First-principles data

Calculations on In<sub>3</sub>Sn<sub>3</sub>RuSi<sub>2</sub>AsO<sub>8</sub> [R3] with r²SCANh yield a calculated direct gap E<sub>g</sub>^dir of 2.18 eV, a calculated band gap with SOC of 2.18 eV, a ρ of 6.12 g/cm3 and a signed distance to the hull of all other phases (positive above) of 180 meV atom⁻¹.
With r²SCAN+rVV10, we obtain for InGaHf<sub>3</sub>N<sub>3</sub>SeCl [P-3] a V/N of 17.4 Å³/atom.
Calculations on the scandium titanium nitride Sc<sub>10</sub>Ti<sub>4</sub>N<sub>15</sub> [C2/m] with r2SCAN yield a V/N of 11.1 Å³/atom.
Calculations on Ge<sub>3</sub>Te<sub>4</sub> [R-3m] with r²SCAN, from the Fermi surface yield an average plasma frequency (r2SCAN) of 4.47 eV.
With r2SCAN, we obtain for SrLaZrTaO<sub>4</sub>N<sub>2</sub> [P2<sub>1</sub>] a magnetic moment of 0.00 μ_B/atom.
Calculations on ScNb3O6 [P6322] with r²SCANh, of the electrons alone, at long wavelengths yield a birefringence of 1.150 and a refractive index of 2.977.
With r2SCAN, we obtain for D022 tantalum trialuminide(110) surface a vacuum work function of 4.03 eV. Measurements on TaAl3 (phase not stated) find a work function of 3 eV (1500 K, approximate).
With r²SCAN+U, we obtain for chromia (Cr<sub>2</sub>O<sub>3</sub>) [Pbca] a V/N of 9.6 Å³/atom. Experiment gives Cr2O3 (R-3c) a volume of 9.64 Å³/atom (diffraction).
With strained cells' stresses (r²SCAN), we obtain for Na<sub>2</sub>In<sub>2</sub>Bi<sub>2</sub>Sb<sub>5</sub>As [P2<sub>1</sub>/m] (temperature: 600, bands: hse06, carriers: electrons, doping: 19) a longitudinal elastic modulus (AMSET input) of 39 GPa.
With r2SCAN, we obtain for the (10-11) surface plane of scandium hafnium tantalum boride Sc<sub>3</sub>Hf<sub>2</sub>TaB<sub>12</sub> [P6/mmm] a surface energy σ of 3.26 J/m2.
With r2SCAN, we obtain for Ac<sub>2</sub>Sb<sub>3</sub>S<sub>2</sub>(010) surface [Cmcm] a vacuum work function of 5.15 eV.
With r²SCAN's bands fitted to HSE06's (with spin-orbit coupling), we obtain for IrRhTiHfLi₂GeSi [R3m, No. 160] (temperature: 900, bands: hse06, carriers: holes, doping: 19) an input bandgap (HSE06+SOC) of 1.93 eV.
With r²SCAN+rVV10, we obtain for SbBr<sub>4</sub> [P-43m] a V/N of 33.9 Å³/atom.
With r²SCAN+rVV10, we obtain for ordered Sn<sub>0.75</sub>Ge<sub>0.25</sub> [P-4m2] a magnetic moment of 0.00 μ_B/atom.
With r2SCAN, we obtain for TlBaAg<sub>2</sub>Cu<sub>2</sub>Se<sub>4</sub> [Cmm2] (remark: the magnetic order is undecided) a largest atomic magnetic moment of 0.10 μ_B, a magnetisation μ<sub>0M</sub> of 0.03 T, a magnitude of the spin polarisation P at the Fermi energy of 9 % and an energy of the lowest non-ferromagnetic order relative to the ferromagnetic state of 2 meV per magnetic atom.
Calculations on Zr<sub>2</sub>Nb<sub>2</sub>In intermetallic [P4/nmm] with PBEsol yield a magnetic moment of 0.00 μ_B/atom.